Calculated properties

## Fe3(HPO4)(H2PO4)(OH)6 (space group Cm)
r²SCAN+U+rVV10 results
largest atom-resolved magnetic moment: 4.04 μ_B
spontaneous magnetization: 0.00 T
E(lowest non-FM order) − E(FM): -89.6 meV per magnetic atom

## protactinium pentoxide (space group #166)
DFT (r2SCAN) results
computed band gap: 1.76 eV

## MnRhIr2Si2 (space group Pmn21)
DFT (r2SCAN) results
volume per atom: 13.9 Å^3/atom

## CsBi2CuS4 (space group R3m)
r²SCAN+rVV10 results
volume per atom: 25.6 Å^3/atom
experiment: CsBi2CuS4 (Cmc21): volume 26.35 Å³/atom (diffraction)

## KCrP₂Se₇ (space group #5)
DFT (r2SCAN) results
mass per unit volume: 3.79 g/cm³
ΔE vs. competing phases: -2 meV/atom
cohesive energy per atom: 3.15 eV/atom

## rutile SnO2 (space group P42/mnm)
hybrid DFT (HSE06) results
volume per atom: 12.0 Å^3/atom
experiment: volume 11.92 Å³/atom (diffraction)

## LiGdW2O8 (space group P2/c)
r²SCAN+U results
magnetic moment per atom: 0.00 μ_B/atom

## FePd₄P (space group #63)
DFT (r2SCAN) results
remark: the magnetic order is undecided
largest atom-resolved magnetic moment: 3.45 μ_B
spontaneous magnetization: 0.51 T
spin polarization ratio at the Fermi energy (absolute value): 32 %
E(lowest non-FM order) − E(FM): 0.0 meV per magnetic atom

## cotunnite (PbCl2) (space group Pnma)
G0W0 with the Bethe-Salpeter equation (from r²SCAN) results
G0W0-BSE energy of the first direct exciton: 5.30 eV
computed electron–hole binding energy counted in the optical gap E_opt: 0.41 eV

## CoS₃ (space group #58)
r²SCAN+rVV10 results
ΔH_f: -0.38 eV/atom

## Cs₂MgSi₄ (space group #216)
DFT (r2SCAN) results
ΔH_f: -0.12 eV/atom

## Mn₈Ni₅Rh₃ (space group #221)
DFT (r2SCAN) results
computed band gap: 0.00 eV

## NdCuW₂O₈ (space group #2)
PET-OMat corrected by r²SCAN, by classical dynamics at 300 K results
linear CTE at 300 K (MD, DFT-corrected potential): 6.3 ×10⁻⁶ K⁻¹

## chalcopyrite GaAlAs₂
DFT (r2SCAN) results
ΔH_f: -0.54 eV/atom

## Pd3Tl (space group Pm-3m)
DFT (r2SCAN) results
magnetic moment per atom: 0.00 μ_B/atom

## URhIn4Ga (space group P4/mmm)
DFT (r2SCAN) results
mass per unit volume: 9.30 g/cm³
ΔE vs. competing phases: 35 meV/atom
cohesive energy per atom: 3.74 eV/atom
total DOS at the Fermi energy: 0.38 per eV per atom